First-principles data

monoclinic Pb₂Ge₂SeSTe₂ (Pm) / N12 (remark: doubtful: the cells may differ in a second way, such as a distortion that only some of them made, so their differences needn't come from the stated change) / volume: 28.1 Å^3/atom
tetragonal AuRh₂Zr (P4/mmm) / HSE06 / volume: 15.8 Å^3/atom
rhombohedral SnSrNa₂Br₆ (R3) / r2SCAN+rVV10+SOC / volume: 32.3 Å^3/atom
monoclinic CdS (C2) / PBEsol / volume: 21.9 Å^3/atom; vs experiment: CdS (F-43m): volume = 24.81 Å³/atom (diffraction)